ordered Cd0.5Zn0.5GeO3 [R3] by MACE-MPA-0 (machine-learned potential) → volume 11.1 Å³ per atom
strontium hafnium oxide Sr4Hf3O10 [I4/mmm] by PBE → bulk modulus 140 GPa
lanthanum iron aluminum oxide La2FeAlO6 [P4/mmm] by LAK (remark: doubtful: it includes the strain energy of another functional's geometry) → formation energy -3.12 eV per atom
manganese chromium oxide MnCr2O4 [F-43m], +1% isotropic strain within the (001) plane by r2SCAN → net magnetic moment 0.86 μB per atom [measured: unstrained MnCr2O4 (spinel, Fd-3m): saturation moment per atom = 0.171 μB]
PtNiGeSi [Pm] by PBE → density of states within about 0.2 eV of the Fermi level 0.363 states/eV per atom
lead tin titanium oxide Pb3SnTi2O9 [P4mm] by HSE03 → calculated smallest direct gap 3.143 eV
CO2 [P3121], under 4 GPa pressure by LDA (remark: doubtful: it includes the strain energy of another functional's geometry) → enthalpy relative to the P41212 structure 63.97 meV/atom
ZnSiN2 [P3m1], +2.4% isotropic strain within the (0001) plane by PET-OMAD-S (machine-learned potential) → volume 10.9 Å³ per atom
lead sulfide PbS [P63mc] by r²SCAN+rVV10 (remark: without LO-TO splitting) → highest zone-center phonon frequency 248 cm⁻¹ [measured: PbS (Fm-3m): highest zone-centre phonon = 65.04 cm⁻¹ (300 K, zone-centre TO phonon)]
V-Sn compound VSn2 [Fddd], +0.8% [010] uniaxial strain by PET-OMAD-S (machine-learned potential) → volume 19.7 Å³ per atom [measured: unstrained VSn2 (Fddd): volume = 20.24 Å³/atom (diffraction)]
ordered Sn0.5Si0.5O2 [C2], uniaxial strain ∥ [010]: +1.5%, transverse dimensions constant by PBEsol (remark: doubtful) → hole mass (harmonic mean over directions) 6.914 m_e
ordered PtSi0.5Ge1.5 [Cm] by revPBE → density of states within about 0.2 eV of the Fermi level 0.339 states/eV per atom
sodium osmium selenide Na2OsSe4 [P-62m] by r2SCAN (remark: doubtful: it includes the strain energy of another functional's geometry) → formation energy -0.43 eV per atom
sodium gadolinium bromide Na3GdBr6 [R3], +1.5% [0001] uniaxial strain by HSEsol → largest spin moment on one atom 6.870 μB
magnesium copper nitride MgCuN [F-43m] by PBE → formation energy 0.02 eV per atom
rock-salt MgS [Fm-3m], -1% uniaxial strain along [001] by HSEsol → calculated band gap 3.73 eV